Simulation summary

In2GaP2As in I-4m2 by r²SCAN50 → computed smallest valence-to-conduction band gap at the same k-point 3.425 eV
delafossite CuInO2, under +1.2% shear between [0001] and [1-100] by PBE0 → computed smallest valence-to-conduction band gap at the same k-point 3.399 eV, elastic strain energy 0.117 meV/atom, τ 0.228 GPa
Be5MgS4Te2 in P3m1 by hybrid DFT (HSE06) → computed smallest valence-to-conduction band gap at the same k-point 2.472 eV, directionally averaged hole effective mass (harmonic mean) 0.347 m0
Pb2SnSTe2 in P3m1, pressurized to 6 GPa by HISS → computed smallest valence-to-conduction band gap at the same k-point 0.450 eV
Be2Zn3S4Se in I-4m2, +3.6% shear strain between [100] and [001] by r²SCAN0 → computed smallest valence-to-conduction band gap at the same k-point 4.847 eV
orthorhombic LaScO3 in Pnma, +2.4% uniaxial strain along [010] by GW (G0W0@r²SCAN) → computed smallest valence-to-conduction band gap at the same k-point 6.526 eV; vs lab value: unstrained LaScO3 (Pnma): band gap 6.0 eV (onset of optical conductivity)
CaO, -3% uniaxial strain parallel to [110] by DFT-LDA → computed smallest valence-to-conduction band gap at the same k-point 3.678 eV; vs lab value: unstrained CaO (NaCl structure, Fm-3m): smallest direct gap 6.88 eV (2 K, at X)
SnSi4 in I-4m2 by hybrid DFT (HSE06) → computed smallest valence-to-conduction band gap at the same k-point 0.732 eV
Hg3Zn5S7Se in P3m1 by hybrid DFT (HSE06) → computed smallest valence-to-conduction band gap at the same k-point 1.318 eV
MgCd3STe3 in R3m by hybrid DFT (HSE06) → computed smallest valence-to-conduction band gap at the same k-point 1.351 eV, directionally averaged hole effective mass (harmonic mean) 0.283 m0
SrSnSSe in P4/mmm, fixed SrPbSSe cell by hybrid DFT (HSE06) → computed smallest valence-to-conduction band gap at the same k-point 0.543 eV
Ca6Te2S3Se in C2, on the lattice of Sr6Te2S3Se by PBE0-1/3 → computed smallest valence-to-conduction band gap at the same k-point 4.404 eV